beta-InSe
functional: r²SCAN+D3(BJ)
remark: without LO-TO splitting
highest-frequency Γ mode without LO–TO splitting: 228 1/cm
experimental value: highest zone-centre phonon 227 cm⁻¹ (micro-Raman at room temperature)

Al2AsSb (space group R3m)
functional: DFT (PBE)
remark: without LO-TO splitting
highest-frequency Γ mode without LO–TO splitting: 346 1/cm

TiNiSi4 (space group R-3m)
functional: SevenNet-l3i5 (machine-learned potential)
remark: without LO-TO splitting
highest-frequency Γ mode without LO–TO splitting: 422 1/cm

In4N3Cl3 (space group Cm)
functional: DFT (PBEsol)
remark: without LO-TO splitting
highest-frequency Γ mode without LO–TO splitting: 734 1/cm

InAuNiSn (space group P3m1)
functional: MACE-MPA-0 (machine-learned potential)
remark: without LO-TO splitting
highest-frequency Γ mode without LO–TO splitting: 196 1/cm

WMoO4 (space group Cm)
functional: PET-OMat-S+D3(BJ) (machine-learned potential)
remark: without LO-TO splitting
highest-frequency Γ mode without LO–TO splitting: 663 1/cm

ThCo2Sn2 (space group P4/nmm)
functional: SevenNet-l3i5 (machine-learned potential)
remark: without LO-TO splitting
highest-frequency Γ mode without LO–TO splitting: 256 1/cm

TiNiSi2 (space group Pmmn)
functional: DFT (PBEsol)
remark: without LO-TO splitting
highest-frequency Γ mode without LO–TO splitting: 439 1/cm

WRuO4 (space group Cmmm)
functional: DFT (PBEsol)
remark: without LO-TO splitting
highest-frequency Γ mode without LO–TO splitting: 771 1/cm

PtNi2Cu2Al5 (space group P3m1)
functional: DFT-LDA
remark: without LO-TO splitting
highest-frequency Γ mode without LO–TO splitting: 398 1/cm

W2GeSi3 (space group Amm2)
functional: PET-OMat-S (machine-learned potential)
remark: without LO-TO splitting
highest-frequency Γ mode without LO–TO splitting: 402 1/cm

Ti2VN3 (space group I4/mmm)
functional: PET-OMat-S (machine-learned potential)
remark: without LO-TO splitting
highest-frequency Γ mode without LO–TO splitting: 588 1/cm

Mg2CdZnO4 (space group P4mm)
functional: DFT (PBEsol)
remark: without LO-TO splitting
highest-frequency Γ mode without LO–TO splitting: 566 1/cm

AgSbBr4 (space group P2/m)
functional: PBE+D3(BJ)
remark: without LO-TO splitting
highest-frequency Γ mode without LO–TO splitting: 185 1/cm

Co2AgCu (space group Cm)
functional: EAM (force field)
remark: without LO-TO splitting
highest-frequency Γ mode without LO–TO splitting: 261 1/cm

In2Al5 (space group C2/m)
functional: RPBE
remark: without LO-TO splitting
highest-frequency Γ mode without LO–TO splitting: 353 1/cm

Mo3CrN4 (space group P-3m1)
functional: PET-OMat-S (machine-learned potential)
remark: without LO-TO splitting
highest-frequency Γ mode without LO–TO splitting: 590 1/cm

TiNbMo2 (space group Imm2)
functional: MACE-MPA-0 (machine-learned potential)
remark: without LO-TO splitting
highest-frequency Γ mode without LO–TO splitting: 246 1/cm

Ga3Al2NP4 (space group R3m)
functional: PET-OMat-S (machine-learned potential)
remark: without LO-TO splitting
highest-frequency Γ mode without LO–TO splitting: 675 1/cm

TiCrN2 (space group P4/mmm)
functional: DFT (PBEsol)
remark: without LO-TO splitting
highest-frequency Γ mode without LO–TO splitting: 549 1/cm

In2Ga3P5 (space group Imm2)
functional: PET-OMAD-S (machine-learned potential)
remark: without LO-TO splitting
highest-frequency Γ mode without LO–TO splitting: 359 1/cm

Pb5S4Se (space group Immm)
functional: DFT (PBE)
remark: without LO-TO splitting
highest-frequency Γ mode without LO–TO splitting: 217 1/cm

Li4NF (space group I4_1/a)
functional: PET-MAD-S 1.6 (machine-learned potential)
remark: without LO-TO splitting
highest-frequency Γ mode without LO–TO splitting: 665 1/cm

Mg4ZnO5 (space group C2/m)
functional: rigid-ion Morse (force field)
remark: without LO-TO splitting
highest-frequency Γ mode without LO–TO splitting: 665 1/cm